Calculated properties

1. Cu2SiSe3 (space group Imm2): PET-MAD-S 1.6 (machine-learned potential) lowest optical phonon at the zone centre (negative if imaginary) 59.62 cm⁻¹
2. K2H6CoP2O8 (space group C2/m): r2SCAN+rVV10 largest spin moment on one atom 2.663 μB
3. orthorhombic intermetallic RuCo₄Ni(010) (space group Amm2), 3.8 Å film: DFT (PBEsol) work function 4.58 eV
4. orthorhombic K₂Li₄AsSb (space group Pmm2), point defect Si_Sb, 1 in 4: r2SCAN meta-GGA lattice constant a 4.538 Å, lattice constant b 6.874 Å, lattice constant c 6.459 Å, mean distance from the doped site to its 6 nearest neighbours 2.677 Å, change in volume per atom -1.056 %
5. stannite Cu2HgSnSe4 (space group I-42m): DFT (PBEsol) formation energy -0.27 eV/atom
6. orthorhombic iron antimonide (FeSb₂) (space group Pnnm), (010)-oriented surface, 9.7 Å film: DFT (PBEsol) surface energy 1.21 J/m2
7. orthorhombic sodium silver chloride (Na₂AgCl₃) (space group Immm): r2SCAN meta-GGA volume 21.6 Å³/atom
8. BaNi2Ge (space group P63/mmc), Si substituting for Ge, 1 in 8: HSE06 hybrid DFT substitution energy -0.17 eV
9. orthorhombic intermetallic Pd₁₄CuBi (space group Amm2), neutral point defect V_Pd (site 5 of 7), 32-atom cell: r2SCAN meta-GGA mean outward shift of the defect site's first shell of neighbours -0.039 Å, largest shift of a host atom 0.070 Å
10. hexagonal intermetallic Ca₃Au₂AgIn₃ (space group P6̄2m): PET-OMat-S (machine-learned potential) formation energy -0.60 eV/atom
11. trigonal intermetallic La₄Au₂Ag₃(101̄0) (space group P3̄m1), 8.8 Å film: BLYP work function 2.22 eV
12. cubic intermetallic Ti₃Ni (space group Pm3̄n), point defect Co_Ni, 1 in 8: HSE06 hybrid DFT density of states within about 0.4 eV of the Fermi level 0.864 states/eV per atom
13. tetragonal intermetallic YScRuAg(110) (space group P4mm), 11.7 Å film: HSE06 hybrid DFT calculated band gap 0.00 eV
14. orthorhombic lanthanum lutetium rhodium boride (LaLuRh₅B₄) (space group Fmm2): HISS+SOC calculated band gap 0.00 eV
15. orthorhombic GeO₂(100) (space group Pnma), 7.2 Å film: DFT-LDA ionization potential 6.74 eV
16. monoclinic YLuH₂O₂S₂ (space group Pm): DD-r2SCANH calculated band gap 4.36 eV
17. W2FeB2 (space group P4/mbm): TM density of states within about 0.4 eV of the Fermi level 0.448 states/eV per atom, spin polarisation near the Fermi level -18.98 %, largest spin moment on one atom 1.655 μB
18. orthorhombic hafnium oxide (Hf₂O) (space group Pnnm), point defect N_O, 1 in 8: HSE06 hybrid DFT density of states within about 0.4 eV of the Fermi level 0.250 states/eV per atom
19. KSr2InBr6 (space group R3): HSE06 hybrid DFT lattice constant a 8.118 Å, lattice constant c 20.80 Å
20. orthorhombic intermetallic CoNi (space group Pnma): r2SCAN+rVV10 density of states within about 0.2 eV of the Fermi level 0.672 states/eV per atom, spin polarisation near the Fermi level -60.82 %, largest spin moment on one atom 1.992 μB [expt.: CoNi (alloy, Fm-3m): ordered moment 1.8 μB (for Co, neutron diffuse scattering)]
21. rhombohedral InGaSTe (space group R3m): PET-MAD-S 1.6+D3(BJ) (machine-learned potential) shear modulus (Hill average) 16.87 GPa, Young's modulus (Hill average) 42.63 GPa, elastic constant C11 72.32 GPa, elastic constant C12 23.14 GPa, elastic constant C13 12.16 GPa, elastic constant C33 42.84 GPa
22. CaRhF6 (space group R-3): M08-HX (remark: doubtful) calculated widest gap near the Fermi level 6.427 eV
23. rhombohedral lead cadmium tin sulfide (Pb₂CdSn₂S₅) (space group R3̄m): r2SCAN+rVV10+SOC (remark: doubtful: the gap is so narrow that the bands may be inverted) hole mass (harmonic mean over directions) 0.139 m_e
24. orthorhombic silver tantalum selenide (AgTaSe₃) (space group Cmcm): PET-OMAD-S (machine-learned potential) volume 20.6 Å³/atom
25. B1 SrS(001), 14.9 Å film: DFT (PBEsol) surface energy 0.44 J/m2
26. trigonal uranium copper arsenide (UCu₂As₂) (space group P3̄m1): HSE12s calculated band gap 0.00 eV
27. α-AgGaO₂ (space group R3̄m), point defect Sc_Ga, 1 in 7: DFT (PBEsol) substitution energy -3.73 eV
28. MgMn2Cl6 (space group C2/m), neutral Cl vacancy (next to 2 Mg and 1 Mn), 36-atom cell, from the pure elements: r2SCAN meta-GGA (remark: not the ground state; doubtful: it includes the strain energy of another functional's geometry) formation energy 4.64 eV
29. Pb4SnS4Se (space group Imm2), (010) surface, 8.9 Å film: DFT (PBEsol) calculated band gap 0.64 eV
30. hexagonal intermetallic CaPd₂Ga₃ (space group P6/mmm), point defect Zn_Ga, 1 in 18: DFT (PBEsol) substitution energy 0.18 eV
31. hexagonal zirconium tantalum aluminum carbide (ZrTaAlC) (space group P6₃mc): AM05 density of states within about 0.4 eV of the Fermi level 0.322 states/eV per atom
32. rhombohedral intermetallic Nb₂WCo₈Al (space group R3m): DFT (PBEsol) lattice constant a 4.651 Å, lattice constant c 22.81 Å